{"formula": "HfGeSiN₄", "sg": "Pm", "xc": "MACE-MPA-0 (machine-learned potential)", "volume [Å³/atom]": 13.3}
{"formula": "Ta₃WO₈", "sg": "Cmmm", "xc": "DFT-r2SCAN", "volume [Å³/atom]": 11.6}
{"formula": "ordered Mg₀.₆Cd₀.₄O", "sg": "R3̄m", "xc": "MACE-MPA-0 (machine-learned potential)", "volume [Å³/atom]": 11.2}
{"formula": "LuCoFeO4", "sg": "R3m", "xc": "DFT-PBE", "volume [Å³/atom]": 12.2}
{"formula": "hexagonal WN", "sg": "P6̄m2", "case": "at a pressure of 16 GPa", "xc": "DFT-PBEsol", "volume [Å³/atom]": 9.7, "measured": "WN (P-6m2) at ambient pressure: volume 10.23 Å³/atom (diffraction)"}
{"formula": "AuAsF₄", "sg": "Cmmm", "xc": "optB88-vdW", "volume [Å³/atom]": 16.7}
{"formula": "ZnGeN₂", "sg": "P2₁/c", "xc": "DFT-PBE", "volume [Å³/atom]": 12.4, "measured": "ZnGeN2 (Pna21): volume 11.40 Å³/atom (diffraction)"}
{"formula": "ordered Sn₀.₅Ge₀.₅Te", "sg": "R3̄m", "xc": "DFT-PBE", "volume [Å³/atom]": 29.8}
{"formula": "cubic perovskite KCdF₃", "case": "at a pressure of 12 GPa", "xc": "DFT (LDA)", "volume [Å³/atom]": 14.1, "measured": "KCdF3 (Pnma) at ambient pressure: volume 16.13 Å³/atom (diffraction)"}
{"formula": "LiMg2Mn3O8", "sg": "R3m", "case": "at 5 GPa", "xc": "PET-OMat-S (machine-learned potential)", "volume [Å³/atom]": 10.2}
{"formula": "LaAlO₃", "sg": "Imma", "case": "at a pressure of 4.5 GPa", "xc": "PET-OMAD-S+D3(BJ) (machine-learned potential)", "volume [Å³/atom]": 10.5, "measured": "LaAlO3 (Pm-3m) at ambient pressure: volume 11.08 Å³/atom (diffraction)"}
{"formula": "cubic Y₂O₃", "case": "+1.2% (001) biaxial strain", "xc": "MACE-MPA-0 (machine-learned potential)", "volume [Å³/atom]": 15.5, "measured": "unstrained Y2O3 (Ia-3): volume 14.87 Å³/atom (diffraction)"}